Computed values

Experimentally, Pb2FeC6N6 (P-3) has a = 7.135, c = 5.453 Å (Rietveld refinement of X-ray and neutron powder diffraction). According to r²SCAN+rVV10, Pb2FeC6N6 (space group No. 147) has a lattice constant a of 7.120 Å, a lattice constant c of 5.270 Å, a density of 4.495 g/cm³, a mean distance to the nearest neighbour of 1.386 Å and a mean spacing of the layers of 5.270 Å.
According to r²SCAN+rVV10, the (010) face of AlNbO4 (aluminium niobate) (space group No. 15) (15.1 Å slab) has an ionization energy of 7.28 eV.